{"compound": "wurtsalt ZnZrN2", "space_group": "P3m1", "method": "G0W0@r2SCAN", "onset energy of fast electron-initiated impact ionization (G0W0) [eV]": 6, "G0W0 electron lifetime at 15 eV above the CBM [fs]": 0.61, "theoretical G0W0 band gap used for the impact ionization rates [eV]": 3.15}
{"compound": "Ga3RhU2", "space_group": "P63/mmc", "method": "r²SCAN", "bulk modulus [GPa]": 112}
{"compound": "W7CoY16O48", "space_group": "P1", "method": "r²SCAN", "ΔHf [eV per atom]": -3.19}
{"compound": "ordered Sn0.25Ge0.75", "space_group": "P-4m2", "method": "r2SCAN+rVV10", "A({001})/A_total from the Wulff construction [%]": 0.1}
{"compound": "Sc2CuSb4", "space_group": "P-4m2", "system": "(001) surface", "method": "r²SCAN", "oxygen adsorption energy calculated with the r²SCAN functional [eV]": -0.483}
{"compound": "Al2CuO4", "space_group": "Fd-3m", "method": "r²SCAN", "ΔHf [eV per atom]": -2.51, "experiment": "formation enthalpy = -1824 kJ/mol (powder, DSC of the reaction with CO)"}
{"compound": "Ga2AsSe", "space_group": "P4/mmm", "method": "GGA-PBEsol", "ΔHf [eV per atom]": -0.26}
{"compound": "Nb2Se", "space_group": "P4/nmm", "method": "r2SCAN+rVV10", "modulus of rigidity (G) [GPa]": 47, "Young's modulus [GPa]": 118}
{"compound": "PdSbO4", "space_group": "I41md", "method": "r²SCAN", "bulk modulus [GPa]": 195}
{"compound": "AlZn2Hf", "space_group": "P4/mmm", "system": "(001) surface", "method": "r²SCAN", "surface energy [J m⁻²]": 1.81}
{"compound": "W2Hg3O9", "space_group": "P21/m", "system": "(001) surface", "method": "HSE06, as a correction to r2SCAN", "E_vac − EC (HSE06) [eV]": 3.61, "ionization energy (HSE06) [eV]": 7.13}
{"compound": "pyroxene MnNaGe2O6", "system": "(100) surface", "method": "r2SCAN+U", "surface energy [J m⁻²]": 0.92}